Computed values

Crystal	Symmetry	Theory	Atomic volume [A^3/atom]	measured
Fe8Zn	I4/mmm	r2SCAN meta-GGA	11.9	-
Ni2Pa3B2N3	No. 139	r2SCAN meta-GGA	12.4	-
Y9U5O28	No. 2	HSE06 hybrid DFT	12.4	-
KNaLaTaO5	No. 129	r2SCAN+rVV10	15.2	-
HfZrCu2Ga2	No. 26	r2SCAN meta-GGA	16.1	-
In2Sb2C4N2H16S7	No. 15	r2SCAN+rVV10	14.2	volume 14.63 Å³/atom (296 K, diffraction)
Hg3WO6	P-1	r2SCAN+rVV10	14.7	-
AlGeO3	No. 162	r2SCAN meta-GGA	11.7	-
Y2Sc2O	No. 123	r2SCAN meta-GGA	21.9	-
GaAlN2	No. 33	r2SCAN meta-GGA	10.9	-
theta-Ni2Si	No. 194	DFT (PBEsol)	10.6	volume 10.51 Å³/atom (diffraction)
MoGe2	No. 180	r2SCAN meta-GGA	15.0	MoGe2 (Pnma): volume 15.65 Å³/atom (diffraction)
Hf3C2O	No. 12	r2SCAN+rVV10	12.2	-
Tm	No. 166	rev-vdW-DF2	28.9	Tm (P63/mmc): volume 30.27 Å³/atom (diffraction)
La8Sn5Te	No. 82	r2SCAN meta-GGA	33.8	-
3R beta-CuSCN	No. 160	r2SCAN+rVV10	16.6	CuSCN (Pbca): volume 16.53 Å³/atom (diffraction)
Mg2SnGeN4	No. 31	r2SCANh	12.6	-
Y4Sb3	No. 220	r2SCAN+rVV10	27.7	volume 26.47 Å³/atom (diffraction)
Y3Sn	No. 86	r2SCAN meta-GGA	30.6	-
NiRu3Ga4	No. 47	r2SCAN+rVV10	13.0	-
CeTh3O8	No. 166	HSE06 hybrid DFT	14.1	-
MgSeO3	No. 148	r2SCAN meta-GGA	12.9	-
BaIn2O4	No. 173	r2SCANh	18.4	BaIn2O4 (P21/c): volume 14.68 Å³/atom (diffraction)
Cd2SiO4	R-3	r2SCAN meta-GGA	14.2	-
Pd2AgAu	No. 160	r2SCAN meta-GGA	16.1	-
perovskite TmCrO3	-	r2SCAN meta-GGA	10.6	-
YHf2Ru3	P4/mmm	r2SCAN meta-GGA	17.7	-
CdGaSbS	R3m	HSE06+D3	26.1	-
BaZnO2	No. 152	HSEsol	16.3	volume 17.00 Å³/atom (diffraction)
Ag3Cu3P2S8	No. 1	r2SCANh	19.2	-
VIr5	No. 65	r2SCAN meta-GGA	13.9	-
SrPdIn4	No. 63	r2SCAN meta-GGA	24.7	-